DFT results

half-Heusler TiNiGe (F-43m), (110) surface, 11.9 Å film by GW (G0W0 from r²SCAN) → calculated minimum direct band gap 0.485 eV
(10-10) hexagonal ScGaO3 surface (#194), 11.4 Å thick by r²SCAN+rVV10 → calculated minimum direct band gap 2.276 eV
(100) tetragonal LaAgOSe surface (#129), 4.1 Å thick by DFT (PBEsol) → calculated minimum direct band gap 1.148 eV
monoclinic MgCuInTe3 (#8) by DFT-LDA → calculated minimum direct band gap 0.359 eV
rhombohedral MgZnSSe (#160) by DFT (PBEsol) → calculated minimum direct band gap 1.867 eV
trigonal rubidium hexafluorohafnate(IV) (#164) by HSE06 hybrid DFT → calculated minimum direct band gap 9.615 eV
(100) tetragonal In5AsSb4 surface (#82), 10.2 Å thick by HSE06 hybrid DFT (remark: doubtful: the cells may differ in a second way, such as a distortion that only some of them made, so their differences needn't come from the stated change) → calculated minimum direct band gap 1.373 eV
(11-20) trigonal PbRu2O6 surface (#162), 10.5 Å thick by r²SCAN+rVV10 (remark: doubtful: the gap is so narrow that the bands may be crossed or inverted) → calculated minimum direct band gap 0.031 eV
rhombohedral Rb2K2CdP2 (#166) by HSE06 hybrid DFT → calculated minimum direct band gap 1.493 eV, hole conductivity effective mass (directional harmonic mean) 1.828 m_0
(100) monoclinic Pb3SSeTe surface (#12), 13.0 Å thick by HISS → calculated minimum direct band gap 1.347 eV
TlF (Pbcm), sheet, 2 layers by HSE06@PBE → calculated minimum direct band gap 4.154 eV
BaAs3 (P21/c) by DFT-LDA → calculated minimum direct band gap 1.232 eV
Tl5BiTe4, film with its surfaces parallel to the (110) planes, film thickness ~9 Å, plane indexed on the ordered lattice, Ag replacing the outermost Tl atoms by HSE12s → calculated minimum direct band gap 1.395 eV
tetragonal CsRbH2Cl4 (#97) by HSE06 hybrid DFT → calculated minimum direct band gap 6.581 eV
α-cristobalite SiO2 (P41212), (001) surface, 10.6 Å film by SCAN+rVV10 → calculated minimum direct band gap 4.260 eV; vs experiment: bulk SiO2 (P42/mnm): optical gap 8.75 eV (single crystal, 290 K, optical absorption threshold)
(11-20) rhombohedral Cd3Zn2SSe4 surface (#160), 6.2 Å thick by DFT (PBEsol) → calculated minimum direct band gap 1.651 eV
(100) tetragonal Hg4ZnS5 surface (#119), 4.1 Å thick by DFT (PBEsol) → calculated minimum direct band gap 1.241 eV
orthorhombic Bi2Se2Te (#71) by HSE06 hybrid DFT → calculated minimum direct band gap 0.928 eV; vs experiment: Bi2Se2Te (alloy, R-3m): band gap 0.25 eV (ARPES at 10-80 K)
orthorhombic In2SeS (#44) by rVV10 → calculated minimum direct band gap 0.198 eV
(010) monoclinic In2Al2PSb3 surface (#8), 6.6 Å thick by DFT-LDA → calculated minimum direct band gap 0.391 eV
LiYF4 (I41/a), (101) surface, 9.3 Å film by BEEF-vdW (remark: doubtful: the cell's symmetry or starting geometry may have kept it from a lower structure) → calculated minimum direct band gap 6.223 eV; vs experiment: bulk LiYF4 (scheelite, I41/a): band gap 10.3 eV (single crystal)
(101) tetragonal Pb2SeTe surface (#141), 11.2 Å thick by HSE06 hybrid DFT → calculated minimum direct band gap 1.271 eV; vs experiment: bulk PbSe0.5Te0.5 (alloy, Fm-3m): band gap 0.3 eV (300 K, optical gap)
In4N3As (P3m1), (11-20) surface, 5.5 Å film by HISS → calculated minimum direct band gap 1.365 eV
Cs2ZrCl4Br2 (C2/m), (100) surface, 12.8 Å film by HSEsol → calculated minimum direct band gap 4.526 eV
CoI3 (C2/m) by MGGAC → calculated minimum direct band gap 1.345 eV
(111) antifluorite magnesium methanide surface, 9.4 Å thick by GW (G0W0 from r²SCAN) → calculated minimum direct band gap 1.543 eV
Ga2Al2NP3 (Cm), (010) surface, 5.5 Å film by HISS → calculated minimum direct band gap 1.624 eV
(001) triclinic RbSb2Se4 surface (#2), 9.3 Å thick by optPBE-vdW → calculated minimum direct band gap 1.740 eV
Hf5S8Se2 (C2/m) by HSE06+D3(BJ) → calculated minimum direct band gap 1.826 eV, hole conductivity effective mass (directional harmonic mean) 0.424 m_0
(100) orthorhombic Ga5P3Sb2 surface (#44), 8.1 Å thick by DFT (PBEsol) → calculated minimum direct band gap 0.899 eV
(11-20) trigonal SrSnTeO6 surface (#149), 8.0 Å thick by HISS+SOC → calculated minimum direct band gap 4.297 eV
Ta2Cr2O11 (R-3m) by r²SCAN+rVV10 → calculated minimum direct band gap 2.203 eV